r²SCAN gives Cu1 P1 Zr1 in P4/nmm an interband ε2 (0.5 eV) of 42, an interband ε2 (0.75 eV) of 41, an interband ε2 (1 eV) of 31, an interband ε2 (1.25 eV) of 25, an interband ε2 (1.5 eV) of 22 and an interband ε2 (2 eV) of 20.

r²SCAN gives Ta4W3Pd in Pmmm an interband ε2 (3 eV) of 16 and an interband ε2 (5 eV) of 16.

r²SCAN gives La3 Mg7 Pt4 in C2/m (remark: metallic, and in good metals electrons carry most of the heat) a bulk over shear modulus of 3.15, a longitudinal sound speed of 3.68 km/s, a transverse sound speed of 1.74 km/s, a mean sound speed of 1.96 km/s, a Debye temperature of 207 K and a minimum lattice thermal conductivity of 0.50 W/(m K).

r²SCAN gives Ca3 Na2 O16 Si6 in P-1 an electron density of states mass of 0.53 m_e, an effective density of conduction states at 300 K of 9.7e+18 per cm³, a distance to the next conduction band of 1.44 eV, a hole mass of 6.8 m_e, a hole density of states mass of 9.9 m_e and an effective density of valence states at 300 K of 7.8e+20 per cm³.

r²SCAN+rVV10 gives Br6 Hf1 K1 Na1 in P-31c a mean Bader charge (K) of 0.86 e, a mean Bader charge (Na) of 0.87 e, a mean Bader charge (Hf) of 2.35 e and a mean Bader charge (Br) of -0.68 e.

r²SCAN gives TiPt2Zn in Pmmn a wavelength (dip in reflectance) of 390 nm and a reflectance (dip in reflectance) of 50 %.

r²SCAN+U predicts that ZnMn2SnO6 in R3 has an elastic constant (C15) of -5.2 GPa.

r²SCAN gives K4 Np1 O12 Pa3 in Im-3m a net moment of 0.00 μB per atom.

r²SCAN+rVV10 gives cerium ditelluride (CeTe2) in Immm a sizes of spin moments (with spin-orbit coupling, Ce) of 0.76 μB.

r²SCAN predicts that Au1 Ca1 Pd2 in P4/mmm has an interband ε2 (3 eV) of 12 and an interband ε2 (5 eV) of 5.6.

r²SCAN+rVV10 predicts that Al2 Ca3 Sb4 in Pnnm has a nearest neighbours (Al–Sb) of 2.65 Å and a nearest neighbours (Ca–Sb) of 3.07 Å.

r²SCAN predicts that Mg3Au2Zn2 in Cmmm has a shear modulus of 33.3 GPa, a Young's modulus of 87.9 GPa, a Poisson ratio of 0.32, a density of 8.28 g/cm³, a hydrostatic bulk modulus of 79.3 GPa and a universal anisotropy index of 0.71.

r²SCAN gives Ag1 Mg7 in Fm-3m an elastic constant (C11) of 44.5 GPa, an elastic constant (C12) of 43.1 GPa and an elastic constant (C44) of 29.3 GPa.

r²SCAN predicts that Ge1 La4 Sn1 in P21/m has a bulk modulus of 46 GPa.

r²SCAN+U shifted to the HSE06 gap predicts that B2 Ba1 Cr1 O6 in P-1 has a refractive index at long wavelengths of 2.14, an electronic permittivity of 4.60, a refractive index at 589 nm of 2.33, a birefringence at long wavelengths of 0.633, a birefringence at 589 nm of 0.785 and an onset of direct absorption at 1 per μm of 1.90 eV.

r²SCAN gives α-silver neptunyl(V) selenite a volume of 14.9 Å³ per atom. Measurements on AgNpO2(SeO3) (P21/c) find a volume of 14.72 Å³/atom (193 K, diffraction).